Simulation summary

GGA-PBEsol run on Cd2LaZn3 [P6/mmm], on the lattice of Mg2LaZn3 finished: D(E) averaged from about 0.2 eV below to about 0.2 eV above E_F = 0.415 states/eV per atom, Drude plasma energy ħω_p averaged over directions = 4.012 eV, Drude plasma frequency for light polarized in the basal plane = 3.676 eV, ħω_p,c = 4.611 eV, bulk resistivity × MFP, directional mean = 17.73 10⁻¹⁶ Ω m², ρλ perpendicular to the c-axis = 20.92 10⁻¹⁶ Ω m²
GGA-PBEsol run on ScNi2In intermetallic [Immm, no. 71] finished: volume per atom = 14.8 A^3/atom
M06-SX run on PdZn2 intermetallic [P-3m1, no. 164] finished: D(E) averaged from about 0.2 eV below to about 0.2 eV above E_F = 0.241 states/eV per atom, average electron speed at the Fermi level = 11.94 10⁵ m/s
GGA-PBEsol run on Ir4As4Se3S [R3, no. 146] finished: bulk modulus B = 177 GPa
r2SCAN+D3(BJ) run on Ti3InO [Pm-3m] finished: net spin moment = 0.59 μ_B/atom
PET-MAD-S 1.6 (machine-learned potential) run on RhB (rhodium monoboride) [Immm, no. 71] finished: volume per atom = 10.7 A^3/atom
r²SCAN run on LuTaO4 (lutetium orthotantalate) [Cmc2_1, no. 36], on the lattice of LaTaO4 finished: static ε_r = 33.6; vs observed: unstrained LuTaO4 (M'-type fergusonite, P2/a, P2/c): static permittivity = 16.2 (ceramic, 300 K, infrared reflectivity fit)
r²SCAN run on W3ZnCd2Al6 intermetallic [Fmmm, no. 69] finished: Cd–neighbour distance averaged over the 12 closest atoms = 2.825 angstrom
rVV10 run on Al2S3 (dialuminum trisulfide) [Cm, no. 8] finished: volume per atom = 20.1 A^3/atom
r2SCAN+SOC run on Sr2Hg4AlInSi2 [C2, no. 5] finished: D(E) averaged from about 0.2 eV below to about 0.2 eV above E_F = 0.236 states/eV per atom
GGA-PBEsol run on tantalum niobium germanide TaNbGe [Fmmm, no. 69], on the lattice of TaNbSi (remark: without LO-TO splitting) finished: highest Γ-point phonon frequency = 338 cm⁻¹
r2SCAN+rVV10 run on MgCd2S2Se [Imm2, no. 44], at 1 GPa finished: volume per atom = 24.9 A^3/atom
HSE run on ordered Al0.5Ga1.5S3 [P1, no. 1] finished: volume per atom = 22.3 A^3/atom
HSE run on YNiP2 [I-4m2] finished: volume per atom = 16.4 A^3/atom
HSE run on β-MgAgSb [P4/nmm] finished: D(E) averaged from about 0.2 eV below to about 0.2 eV above E_F = 0.099 states/eV per atom
SCAN run on Ge2Si2C [R3m, no. 160] finished: D(E) averaged from about 0.2 eV below to about 0.2 eV above E_F = 0.107 states/eV per atom
PET-OMAD-S (machine-learned potential) run on InGa3Sb3As [Cm, no. 8] finished: volume per atom = 28.5 A^3/atom
DFT-LDA run on MgCdTe2 [P-4m2], +1.5% biaxial strain in the (001) plane finished: volume per atom = 32.7 A^3/atom
GGA-PBEsol run on CdIn2SiN4 [I-42m, no. 121], at 10 GPa (remark: without LO-TO splitting) finished: highest Γ-point phonon frequency = 827 cm⁻¹
r²SCAN run on In2AlP2As [I-4m2, no. 119] (remark: without LO-TO splitting) finished: highest Γ-point phonon frequency = 400 cm⁻¹
MACE-MPA-0 (machine-learned potential) run on Ir2PdGa3 intermetallic [P4/mmm, no. 123] finished: bulk modulus B = 194 GPa
GGA-PBEsol run on NaAl2S3I [Cm, no. 8] (remark: without LO-TO splitting) finished: highest Γ-point phonon frequency = 478 cm⁻¹
DFT-LDA run on Cd2Zn2STe2Se [Pm, no. 6] finished: highest Γ-point phonon frequency of the simulation cell = 287.4 cm⁻¹
r²SCAN run on MoCu3 intermetallic [P6_3/mmc, no. 194] finished: heat of formation = 0.36 eV atom⁻¹